Calculated properties

We ran r²SCAN on Zr$_3$CoBi (001) (space group P2$_1$/m, no. 11) (13.9 Å film) and found that its surface energy is 1.23 J/m². When the (10-10) surface of Y3CuAl5 (space group P-62m) (6.0 Å film) is calculated with LDA, the density of states within about 0.2 eV of the Fermi level is 0.836 states/eV per atom. When HgTl (110) (space group Pm$\bar{3}$m, no. 221) (5.3 Å film) is calculated with PBEsol, the work function is 3.94 eV. When CaRh$_2$O$_6$ (space group P$\bar{3}$1m, no. 162) is calculated with HSE06, the density of states within about 0.4 eV of the Fermi level is 0.260 states/eV per atom, the spin polarisation near the Fermi level is -100 % and the largest spin moment on one atom is 0.851 μB. When AuSn (100) (space group Pnma, no. 62) (17.3 Å film) is calculated with HISS (remark: doubtful: it includes the strain energy of another functional's geometry), the surface energy is 0.70 J/m². When α-tungsten monoboride (space group I4$_1$/amd, no. 141) is calculated with r²SCAN, the volume is 10.3 Å³ per atom. Experimentally, it has a volume of 10.27 Å³/atom (diffraction). We ran HSE06+D3(BJ) on VSiTe (space group P4/nmm, no. 129) and found that its calculated band gap is 0.00 eV. We ran PBEsol+SOC on the (101) surface of CeRuAsO (space group P4/nmm) (10.8 Å film) and found that its work function is 2.92 eV. We ran r²SCAN on Cl$_{\mathrm{B}}$ (site 2 of 2) in beta-molybdenum diboride (space group R$\bar{3}$m, no. 166) (1 in 16) and found that its substitution energy is 9.29 eV. We ran HSE06+D3(BJ) on an isolated sheet of ordered HfSe$_{0.5}$Te$_{1.5}$ (space group Pm, no. 6) (2 layers) (remark: doubtful) and found that its electron affinity is 4.71 eV. When Hf$_{\mathrm{Lu}}$ in LuAG (LuAG) (1 in 12) is calculated with AM05, the calculated widest gap near the Fermi level is 4.177 eV and the calculated gap between filled and empty levels is 0.235 eV. Experimentally, undoped Lu3Al5O12 (garnet, Ia-3d) has a band gap of 7.0 eV. We ran LDA (VWN) on MoPd$_2$ (0001) (space group R$\bar{3}$m, no. 166) (6.7 Å film) and found that its calculated band gap is 0.00 eV.